First-principles data

[r2SCAN+U] Mg2V4O9 in P-1: calculated bandgap energy = 0.1 eV
[r2SCAN meta-GGA] zinc-blende BePo: calculated bandgap energy = 1.9 eV
[HSE06 hybrid DFT] Cu2CdGeTe2S2 in #5: calculated bandgap energy = 1.0 eV
[DD-RSH-CAM with spin-orbit coupling] SnNb2O6 in #15: calculated bandgap energy = 2.8 eV [experimental value: band gap 2.4 eV]
[HSE06 hybrid DFT] CaS3 in #41: calculated bandgap energy = 1.8 eV
[r2SCAN meta-GGA] La2ZnMnO6 in #148: calculated bandgap energy = 2.6 eV
[TASK] AgTaWO6 in #146: calculated bandgap energy = 2.3 eV
[HSE06 hybrid DFT] KSi in #142: calculated bandgap energy = 1.8 eV
[HSE06 hybrid DFT] KGa3 in #119: calculated bandgap energy = 0.6 eV
[HSE06 hybrid DFT] AgPtPS2 in #36: calculated bandgap energy = 0.9 eV
[HSE06 hybrid DFT] Sr6PbO8 in #225: calculated bandgap energy = 3.0 eV
[HSE06 hybrid DFT] Hf3Ni3Sb4 in #220: calculated bandgap energy = 0.8 eV
[HSE06 hybrid DFT] CuHg2AlSe4 in #121: calculated bandgap energy = 0.9 eV
[r2SCAN meta-GGA] IrBi3 in #204: calculated bandgap energy = 0.0 eV
[DD-r2SCANH] Al2CS in #122: calculated bandgap energy = 3.0 eV
[DD-RSH-CAM with spin-orbit coupling] Zn5Te4Se in Imm2: calculated bandgap energy = 2.3 eV